DFT results

CrAgSeTe (space group R3m)
functional: PET-OMat-S (machine-learned potential)
remark: without LO-TO splitting
top zone-centre optical mode: 235 cm-1

W4TeSe7, nanosheet
functional: PBE
remark: doubtful
vacuum work function: 4.86 eV

FeB-type titanium monosilicide(100) surface (space group Pnma), t_film = 6.5 Å
functional: PBEsol
remark: doubtful
mean density of states in a window of roughly ±0.2 eV centred on EF: 0.565 states/eV per atom

AlInN2 (space group P3m1), neutral Al_In defect, 36-atom cell, μi = μi(pure element)
functional: MACE-MPA-0 (machine-learned potential)
formation enthalpy: -3.19 eV

RbLuSe2 (space group R-3m)
functional: HSE06@PBE
calculated minimum direct band gap: 3.423 eV

Ni3CoSi4 (space group P21/m)
functional: PBE
average volume per atom: 12.1 A^3/atom

Nb8CN5 (space group C222)
functional: LDA
mean density of states in a window of roughly ±0.4 eV centred on EF: 0.419 states/eV per atom
ΔE_mix vs. I4/mmm Nb4N3 and I4/mmm Nb4C3: 2.588 meV/atom

LiCsBrCl (space group P4/nmm)
functional: PET-OMat-S (machine-learned potential)
formation energy from the elements: -1.91 eV/atom

GaAl2PAs2(100) surface (space group Imm2), t_film = 9.9 Å
functional: PBEsol
electron affinity χ: 4.58 eV

CoNiAl2 (space group P4/mmm)
functional: MEAM (force field)
remark: doubtful: it relaxed to a cell whose proportions differ from the given one's by over 8%
average volume per atom: 11.8 A^3/atom

full-Heusler Pd2LiGe
functional: LDA
mean density of states in a window of roughly ±0.4 eV centred on EF: 0.436 states/eV per atom

AlTh2(101) surface (space group I4/mcm), t_film = 4.5 Å
functional: r2SCAN+SOC
vacuum work function: 3.23 eV

β-gallium nitride(110) surface, t_film = 6.4 Å
functional: HSE06@PBE
calculated band-gap energy: 2.82 eV
expt.: bulk GaN (zincblende, F-43m): band gap 3.23 eV (direct, modulated photoreflectance)

PdPtGe2(010) surface (space group Pmn21), t_film = 11.4 Å
functional: PBE
mean density of states in a window of roughly ±0.2 eV centred on EF: 0.315 states/eV per atom

indium(I) chloride (InCl) (space group Cmcm), (100) facet, t_film = 8.6 Å
functional: PBEsol
electron affinity χ: 3.62 eV

MgTe3(100) surface (space group P-421m), t_film = 3.9 Å
functional: PBEsol
ionization potential: 4.88 eV

W2S3O3 (space group Fmmm)
functional: r2SCAN
average volume per atom: 18.8 A^3/atom

Cd3Sc (space group P63/mmc)
functional: rev-vdW-DF2
mean density of states in a window of roughly ±0.2 eV centred on EF: 0.612 states/eV per atom

cuprite-type silver oxide, F_O defect, 1/8 substitution
functional: PBE+D3(BJ)
calculated E_LUMO − E_HOMO: 0.000 eV

NbMoS4, nanosheet
functional: HSEsol
remark: doubtful: this k-mesh is coarse for a metal
vacuum work function: 6.28 eV

AlGa3P2As2 (space group P3m1), neutral P_Ga defect (next to 4 As), 32-atom cell, μi = μi(pure element)
functional: LDA
remark: doubtful: it includes the strain energy of another functional's geometry
formation enthalpy: 2.17 eV

Ni2GeSi (space group P21/m)
functional: PBE
mean density of states in a window of roughly ±0.2 eV centred on EF: 0.315 states/eV per atom

Ga5As2Sb3 (space group R3m), (11-20) surface, 4.2 Å film
functional: PBEsol
surface energy per unit area: 0.47 J/m2

Pb3La5 (space group P63/mcm)
functional: r2SCAN
mean density of states in a window of roughly ±0.4 eV centred on EF: 0.878 states/eV per atom

pyrite-type silicon diphosphide(001) surface, t_film = 8.5 Å
functional: optB88-vdW
remark: doubtful: it includes the strain energy of another functional's geometry
surface energy per unit area: 0.69 J/m2

Ga3AsSb2(100) surface (space group I-4m2), t_film = 6.3 Å
functional: PET-OMAD-S (machine-learned potential)
surface energy per unit area: 0.55 J/m2

Ge5Si (space group Imm2), (100) surface, 6.0 Å film, hydrogen-capped
functional: LDA
ionization potential: 4.30 eV

CdAg3(0001) surface (space group P63/mmc), t_film = 4.7 Å
functional: PBE
vacuum work function: 4.39 eV

ZrHf3S5Se3 (space group Pm), neutral V_S defect (site 2 of 5), 24-atom cell, μi = μi(pure element)
functional: PBE+D3(BJ)
formation enthalpy: 4.30 eV

1T-HfSe2 (space group P-3m1), sheet, 3 layers
functional: HSE06@PBE
calculated band-gap energy: 1.31 eV
expt.: bulk HfSe2 (P-3m1): band gap 1.1 eV

Ti4LaSr2NaO12 (space group P-42m), neutral Na_Ti defect, simulation box of 40 atoms
functional: PBE
mean radial shift ⟨Δr⟩ of the defect's first neighbours (negative if inward): 0.168 angstrom
greatest distance moved by any host atom: 0.229 angstrom

corundum-type In2O3 (space group R-3c), (0001) surface, 12.1 Å film
functional: PBEsol
⟨dNN⟩: 2.086 angstrom
separation of the film's two opposite outermost atomic planes: 9.911 angstrom
minimum distance between any two atoms: 1.988 angstrom